Simulation summary

PBE+U predicts that Li4NbFe3O8 (space group C2/m) has an average volume per atom of 9.9 Å^3/atom.
r2SCAN meta-GGA gives Sn2ZrTiO6 (space group P4mm) (remark: doubtful) an effective mass of electrons of 0.52 m_0.
GGA-PBE predicts that MgLa4Co (space group F-43m) has a maximum spin magnetic moment on a single atom of 0.000 μ_B.
PBE0@PBE gives α-silicon nitride (space group P31c) a computed energy band gap of 6.80 eV. In experiments on it, the optical gap is 5.6 eV (powder, diffuse reflectance edge).
GGA-PBE predicts that MgPbO2 (space group Amm2) (-1.5% biaxial strain parallel to (010), zero out-of-plane strain) has a hole effective mass (harmonic mean over directions) of 0.627 m_0.
GGA-PBEsol predicts that NiAg (space group R-3m) ((11-20) plane strained biaxially by +1%) has an electronic density of states at the Fermi level N(E_F) of 1.042 states/eV per atom and a mean magnitude of the group velocity on the Fermi surface of 3.292 10⁵ m/s.
PBE+U predicts that Ca2YFe3O8 (space group P4/mmm) has a formation energy per atom of -2.56 eV/atom.
r2SCAN meta-GGA gives TaWNi3Cu (space group R3m) a density of states within about 0.2 eV of the Fermi energy of 1.114 states/eV per atom.
PBE+D3(BJ) predicts that W3MoSe4Te4 (space group Cm) (+1.6% biaxial strain in the (100) plane) has a cell length a of 27.07 angstrom, a b-axis lattice constant of 3.435 angstrom, a cell length c of 5.945 angstrom, a mass per unit volume of 9.065 g cm⁻³, an average nearest-neighbour interatomic distance of 2.605 angstrom and a minimum first-shell distance around Mo of 2.551 angstrom.
LAK predicts that HfZrO4 (space group P-4m2) (-3% biaxial strain in the (100) plane) has an average volume per atom of 11.0 Å^3/atom.
r2SCAN meta-GGA gives RuNiSi2 (space group P21) ((100) plane strained biaxially by +1.6%) an energy difference ΔE with respect to the unstrained lattice of 7.024 meV atom⁻¹ and an avg. in-plane stress (+ = tension) of 5.724 GPa.
DFT-LDA predicts that PtTe2 (platinum ditelluride) (space group P-3m1) has a density of states within about 0.2 eV of the Fermi energy of 0.426 states/eV per atom and a mean magnitude of the group velocity on the Fermi surface of 5.631 10⁵ m/s.
PBE+U predicts that CsVO3 (caesium metavanadate) (space group Pbcm) has a cell length a of 5.676 angstrom, a b-axis lattice constant of 12.54 angstrom and a cell length c of 5.879 angstrom. Experiment gives it a = 5.393, b = 12.249, c = 5.786 Å (diffraction, on the paper's own axes).
PET-OMat-S (machine-learned potential) predicts that PtNi (space group P-6m2) has an average volume per atom of 13.5 Å^3/atom.
r2SCAN meta-GGA gives SrPbTi2O6 (space group P4/mmm) ((001) plane strained biaxially by +2%) (remark: doubtful) a hole effective mass (harmonic mean over directions) of 1.694 m_0.
GGA-PBEsol predicts that Al2CoCu (space group P4/mmm) (+2.4% uniaxial strain along [110]) (remark: without LO-TO splitting) has a highest phonon wavenumber at q = 0 (without LO–TO splitting) of 371 cm⁻¹.
GGA-PBE gives NbZr3O8 (space group I4/mmm) (4.5 GPa) an average volume per atom of 10.8 Å^3/atom.
vdW-DF-cx gives BaCaHf2O6 (space group Fm-3m) a computed energy band gap of 3.56 eV.
SCAN predicts that HfSi5N8 (space group Pm) has a hole effective mass (harmonic mean over directions) of 1.196 m_0.
rVV10 predicts that ScGe2SbSe5 (space group P3m1) has a mass per unit volume of 5.166 g cm⁻³, an average nearest-neighbour interatomic distance of 2.780 angstrom, a cell length a of 4.028 angstrom, a cell length c of 16.17 angstrom and a mean first-shell distance ⟨R⟩ for the Se site of 2.837 angstrom.
HSE06@PBE predicts that ordered Al0.75In0.25N (space group I4/mmm) has a computed energy band gap of 3.51 eV.
SCAN gives zirconium carbosulfide MAX phase (space group P63/mmc) (7.5 GPa) a density of states within about 0.2 eV of the Fermi energy of 0.185 states/eV per atom.
GLLB-SC predicts that FeB2 (space group Pnma) has a computed minimum direct band gap of 1.013 eV.
HSEsol gives BiSb3Se3Te3 (space group R3m) (-2.25% biaxial strain parallel to (001), zero out-of-plane strain) a computed minimum direct band gap of 0.182 eV.